| Crystal | Symmetry | System | Functional | Remark | Result | experiment |
|---|---|---|---|---|---|---|
| tetragonal Heusler FeRh2Sb | - | - | r²SCAN | - | D(E) averaged from about 0.2 eV below to about 0.2 eV above E_F 0.531 states/eV per atom; mean Fermi speed 4.211 10⁵ m/s; spin polarization P close to the Fermi level -42.61 %; maximum site-projected spin moment 3.223 Bohr magnetons | - |
| Nb2PtPd | I4/mmm, no. 139 | at the lattice parameters of Nb2PtNi | PBEsol | - | D(E) averaged from about 0.2 eV below to about 0.2 eV above E_F 0.624 states/eV per atom; mean Fermi speed 5.886 10⁵ m/s; direction-averaged Drude plasma frequency 6.934 eV; Drude plasma frequency for light polarized in the basal plane 7.035 eV; c-axis Drude plasma frequency 6.728 eV; ⟨ρλ⟩ (orientational average) 7.643 10⁻¹⁶ Ω m² | - |
| Na3ZnF6 | R3, no. 146 | at the lattice parameters of Na3HgF6 | r²SCAN | doubtful: the average over energy may be far from the value at the Fermi level itself, and can even change the other way | D(E) averaged from about 0.2 eV below to about 0.2 eV above E_F 1.038 states/eV per atom | - |
| fcc Ir | Fm-3m, no. 225 | +1.6% [110] uniaxial strain | r2SCAN+rVV10 | - | D(E) averaged from about 0.2 eV below to about 0.2 eV above E_F 0.901 states/eV per atom; mean Fermi speed 7.955 10⁵ m/s; direction-averaged Drude plasma frequency 10.66 eV; ⟨ρλ⟩ (orientational average) 3.744 10⁻¹⁶ Ω m²; E_strain 6.519 meV/atom; uniaxial tensile stress (negative in compression) 9.135 GPa | Ir (Fm-3m): product of resistivity and mean free path = 3.8 10⁻¹⁶ Ω m² (film, 295 K, by Fuchs' model, Fuchs-Sondheimer fit of resistivity against thickness) |